Simulation summary

crystal	space group	functional	atomic volume [Å³ per atom]	expt.
Zr3S4	Cmmm	r²SCAN	20	-
Sb2Te2Se	#164	r2SCAN+rVV10	32	Sb2Te2Se (R-3m): volume = 30.32 Å³/atom (302 K, diffraction)